Computed values

In the lab, GeCu2O4 (I41/amd) shows an ordered moment of 0.89 μB (for Cu, roughly, at 2 K, by neutron diffraction, on a powder). We ran rMS-RPBEl on GeCu2O4 (Fddd, orthorhombic) (+2% biaxial strain in the (110) plane) and found that its largest atomic spin magnetic moment is 0.651 μ_B. When SrAs3 (C2/m) (on the lattice of BaAs3) is calculated with DFT (r2SCAN), the mean nearest-neighbor separation is 2.652 Å and the avg. NN distance at the Sr site (10 neighbors) is 3.486 Å. We ran DFT-PBEsol on double perovskite LiBa2ReO6 and found that its E_form is -2.45 eV atom⁻¹. We ran DFT (r2SCAN) on Sr6Te2S3Se (C2, monoclinic) and found that its calculated minimum direct energy gap is 2.787 eV.